At the r²SCAN+U level, Ba2YCoO5 (space group P21/c) shows a volume of 16.6 Å3/atom.
According to r²SCANh, CdTiO3 (space group R3c) has a volume of 11.2 Å3/atom. As measured, CdTiO3 (Pna21) has a volume of 11.03 Å³/atom (diffraction).
At the HSE level, ZnBeO2 (space group I-42d, No. 122) shows a volume of 9.0 Å3/atom.
According to r²SCAN, PbThTe3 (space group Fddd) has a volume of 40.9 Å3/atom.